{"compound": "ThSiO4", "space_group": "I41/amd", "system": "(110) surface, 12.6 Å film", "method": "r2SCAN+SOC", "electron affinity (EA) [eV]": 2.5}
{"compound": "Sn2S3Se", "space_group": "Cm", "system": "sheet, 3 layers", "method": "LDA", "remark": "doubtful", "electron affinity (EA) [eV]": 5.3}
{"compound": "Ga2AlP2Sb", "system": "(11-20) thin film, about 8 Å thick (on the ordered crystal's own axes)", "method": "PBE", "electron affinity (EA) [eV]": 3.9}
{"compound": "zinc-blende InP", "space_group": "F-43m", "system": "(110) surface, 10.5 Å film", "method": "PBE+D3(BJ)", "electron affinity (EA) [eV]": 4.2, "observed": "electron affinity = 4.4 eV ((110) face, derived from the photoelectric threshold)"}